First-principles data

As measured, Li2O (Fm-3m) has a band gap of 8.0 eV (single crystal). GW (G₀W₀@PBE) gives Li2O (dilithium oxide) in Pn-3m a computed band-gap energy of 4.42 eV.
HSE06@PBE predicts that GeBr4 (tetrabromogermane) in P-43m ((001) in-plane biaxial strain of +1.5%) has a computed band-gap energy of 3.55 eV.
DFT (PBEsol) gives SiSn in P6_3mc (+2% strain applied along the [1-100] axis) a computed band-gap energy of 0.00 eV.
DFT (r2SCAN) gives Pb2ZrTiO6 in P4mm a computed band-gap energy of 2.10 eV.
Experimentally, ZnS0.5Te0.5 (alloy) has a band gap of 2.36 eV. DFT-LDA gives Zn2TeS in P-4m2 a computed band-gap energy of 0.69 eV.
In the lab, unstrained YNbO4 (monoclinic fergusonite, C2/c) shows a band gap of 4.55 eV (powder, UV-vis diffuse reflectance). HSE06@PBE gives YNbO4 (yttrium orthoniobate) in P2_1 ((100) in-plane biaxial strain of -2.4%) a computed band-gap energy of 4.38 eV.
Experimentally, unstrained Cs3Bi2Br9 (layered vacancy-ordered perovskite, P-3m1) has an optical gap of 2.46 eV (powder, UV-vis reflectance). DFT (PBEsol) gives Cs3Bi2Br9 in P-3m1 (+4.5% uniaxial strain along [1-100]) a computed band-gap energy of 2.37 eV.
hybrid DFT (HSE06) predicts that SnTiBa2O6 in Amm2 (+0.8% strain applied along the [100] axis) has a computed band-gap energy of 3.74 eV.